GW (G0W0 from PBE) run on Al4TeSe2S [P3m1] finished: computed lowest direct band-gap energy E_dir = 2.378 eV
PBE+D3 run on rutile germania [P4_2/mnm] finished: computed lowest direct band-gap energy E_dir = 1.056 eV [lab value: optical gap = 5.35 eV (rutile, direct-allowed transition)]
PBE0@PBE run on Pb2SnI6 [P3m1], +4.5% biaxial strain in the (0001) plane, other dimensions held finished: computed lowest direct band-gap energy E_dir = 3.442 eV
SCAN run on KNaGeF6 [F-43m], -1.5% biaxial strain in the (001) plane finished: computed lowest direct band-gap energy E_dir = 7.109 eV
HSE06@PBE run on magnesium zinc oxide (MgZn4O5) [P3m1], P3m1 ordering, 10% unlike pairs finished: computed lowest direct band-gap energy E_dir = 2.720 eV [lab value: Zn0.8Mg0.2O (alloy, Fm-3m): smallest direct gap = 4.73 eV (film, abstract says band gap)]
HSE06@PBE run on lutetium yttrium gallium oxide (LuYGa2O6) [P4/mmm] finished: computed lowest direct band-gap energy E_dir = 4.864 eV
LDA run on Ge2NF [Pmn2_1] finished: computed lowest direct band-gap energy E_dir = 0.619 eV
PBE run on β-silicon nitride [P6_3/m], under uniaxial strain of +4.5% in the [11-20] direction finished: computed lowest direct band-gap energy E_dir = 4.274 eV [lab value: unstrained Si3N4 (c (cubic), Fd-3m): band gap = 4.8 eV]
HSE06@PBE run on Al4PAs3 [Amm2] finished: computed lowest direct band-gap energy E_dir = 2.086 eV
HSEsol run on Pb8Se7Te [C2/m], -1% biaxial strain in the (100) plane finished: computed lowest direct band-gap energy E_dir = 0.569 eV
r²SCAN+rVV10 run on titanium orthosilicate [Cmmm], lattice parameters set to GeSiO4 values finished: computed lowest direct band-gap energy E_dir = 1.554 eV
PBE0 run on Ge3Si5 [Pmm2], (001) plane strained biaxially by +1% (remark: doubtful: the step to a band edge, which was taken from another method's bands, may not hold here) finished: computed lowest direct band-gap energy E_dir = 1.652 eV